Simulation summary

TiRhAl5 (P4/mmm) | HSE06 hybrid DFT | frequency of the lowest Γ-point optical mode (negative values denote imaginary frequencies) 162.9 1/cm
Hf2MnRh (P4/mmm, #123), ε_[110] = +1.6%, uniaxial | r2SCAN meta-GGA | mean atomic volume 16.4 Å³/atom
MgHg2Cl6 (C2/m, #12) | LDA+U | mean atomic volume 23.1 Å³/atom
ordered AlP0.75As0.25 (R3m, #160), P = 4 GPa | r2SCAN meta-GGA | lattice parameter a 3.850 Å | c 37.73 Å | mass density 2.836 g/cm3 | nearest-neighbor distance averaged over all atoms 2.346 Å | minimum distance from As to its nearest neighbors 2.386 Å | longest As–X distance (X = first-shell neighbor) 2.415 Å
brookite titanium dioxide | CHGNet 0.3.0 (machine-learned potential) (remark: without LO-TO splitting) | highest phonon wavenumber at q = 0 (without LO–TO splitting) 768 1/cm; vs lab value: TiO2 (rutile, P42/mnm): highest zone-centre phonon = 826 cm⁻¹ (Raman-active B2g mode)
IrCu3 (P-6m2) | mBEEF (remark: doubtful) | Fermi-surface average of v_F 5.263 10⁵ m/s
Zn2GeSiN4 (I-42m, #121), ε_[001] = -3%, uniaxial | DD-RSH-CAM | calculated VBM–CBM gap 3.86 eV
Co2ZrGe2 (I4/mmm), -0.8% biaxial strain in the (110) plane | DFT (PBEsol) | frequency of the lowest Γ-point optical mode (negative values denote imaginary frequencies) 148.1 1/cm
Ga2Se2Te (Immm) | PET-OMAD-S (machine-learned potential) | mean atomic volume 23.9 Å³/atom; vs lab value: Ga2Se2Te (I41md): volume = 28.26 Å³/atom (diffraction)
ordered AlP0.6As0.4 (Imm2, #44) | r2SCAN meta-GGA | formation energy from the elements -0.70 eV atom⁻¹
wurtzite boron phosphide (P63mc, #186), (10-10) in-plane biaxial strain of +0.5% | DFT-LDA | calculated direct gap E_g,dir 2.684 eV; vs lab value: BP (F-43m): smallest direct gap = 4.25 eV (film, photo- and electroreflectance)
NbTi3C2 (Pm, #6) | r2SCAN meta-GGA | mass density 5.372 g/cm3 | nearest-neighbor distance averaged over all atoms 2.113 Å | lattice parameter a 5.161 Å | b 3.099 Å | c 5.356 Å | angle β between the conventional lattice vectors a and c 109.9 °
Ga3PAsSb (C2221, #20), in the Al3PAsSb lattice | PBE0+SOC | calculated VBM–CBM gap 1.76 eV
BeZnS2 (Pmn21, #31) | DFT-LDA | mean atomic volume 16.0 Å³/atom
MgCrBr6 (R-3, #148) | PBEsol+SOC | density of states N(E) averaged over approximately E_F ± 0.2 eV 0.514 states/eV per atom | maximum site-projected spin moment 2.488 μB | max. abs. orbital moment on a single atom 0.010 μB
Nb2Cr3Co (R-3m, #166) | DFT (PBEsol) | density of states N(E) averaged over approximately E_F ± 0.2 eV 1.561 states/eV per atom | Hill shear modulus 74.82 GPa | E_VRH 203.8 GPa | elastic modulus C11 347.1 GPa | elastic modulus C12 218.8 GPa | elastic modulus C13 170.3 GPa